Task: estimate the DFT-PBEsol result for L12 trinickel silicide ([111] axis strained uniaxially by +0.8%) (remark: without LO-TO splitting).
Answer: highest-frequency Γ mode without LO–TO splitting 336 1/cm

Q: What does LAK give for α-magnesium antimonide (biaxial ε_∥ = -3%, (0001) plane)?
A: The energy difference ΔE with respect to the unstrained lattice is 17.68 meV atom⁻¹ and the avg. in-plane stress (+ = tension) is -3.687 GPa.

Q: What does DFT-r2SCAN give for AgAl3 (P63/mmc)?
A: The density of states N(E) averaged over approximately E_F ± 0.2 eV is 0.411 states/eV per atom.

Q: What does DFT (LDA) give for HfZrN2 (P-6m2) (remark: doubtful: it includes the strain energy of another functional's geometry)?
A: The heat of formation is -2.37 eV/atom.

Task: estimate the DFT-r2SCAN result for hcp cadmium metal ([0001], [11-20] shear strain component = +1.5%).
Answer: computed band gap E_g 0.00 eV
In experiments on unstrained Cd (P63/mmc), the band gap is 0 eV (a metal, no gap).

Task: estimate the DFT-r2SCAN result for ZrWSi2 (P-6m2).
Answer: average volume per atom 17.3 Å³/atom

Task: estimate the PET-OMat-S (machine-learned potential) result for antifluorite dipotassium sulfide (pressure: 8 GPa).
Answer: average volume per atom 27.0 Å³/atom
Measurements on K2S (Fm-3m) at ambient pressure find a volume of 33.65 Å³/atom (diffraction).

Task: estimate the DFT-PBEsol result for TaW2Cu (F-43m).
Answer: heat of formation 0.25 eV/atom

Task: estimate the DFT-PBEsol result for potassium lanthanum sulfide (KLaS2) (R-3m).
Answer: frequency of the lowest Γ-point optical mode (negative values denote imaginary frequencies) 94.92 1/cm, mean κ_lat (T = 300 K) 3.620 W/m-K, κ_L perpendicular to c at room temperature 4.497 W/m-K, c-axis component of the lattice thermal conductivity tensor at room temperature 1.867 W/m-K and average κ_L at room temperature (isotopically pure) 3.639 W/m-K

Q: What does DFT-PBEsol give for bcc barium metal?
A: The dimensionless electron–phonon coupling λ_el-ph is 0.270 and the electron mean free path λ (300 K) is 9.406 nm.

Q: What does GW (G0W0@PBE) give for Sc2GaN3 (P-3m1)?
A: The computed smallest direct gap is 3.024 eV.

Task: estimate the PBEsol+D3 result for cubic barium chloride (Fm-3m) (pressure: 6 GPa).
Answer: hole conductivity effective mass (directional harmonic mean) 0.920 m_e

Q: What does DFT (LDA) give for NaCl-type calcium sulphide (pressure: 2 GPa)?
A: The average volume per atom is 21.0 Å³/atom.
In experiments on CaS (Fm-3m) at ambient pressure, the volume is 23.03 Å³/atom (diffraction).

Task: estimate the DFT (LDA) result for Ti2CSn MAX phase ([0001] axis strained uniaxially by +1%).
Answer: computed band gap E_g 0.00 eV

Task: estimate the WC result for HfZr3N4 (P4/mmm).
Answer: average volume per atom 11.8 Å³/atom

Task: estimate the DFT-PBEsol result for rock-salt MgS (Fm-3m) (+1% biaxial strain in the (001) plane).
Answer: frequency of the lowest Γ-point optical mode (negative values denote imaginary frequencies) 221.1 1/cm, mean κ_lat (T = 300 K) 15.22 W/m-K, κ_L perpendicular to c at room temperature 14.20 W/m-K, c-axis component of the lattice thermal conductivity tensor at room temperature 17.27 W/m-K and average κ_L at room temperature (isotopically pure) 15.91 W/m-K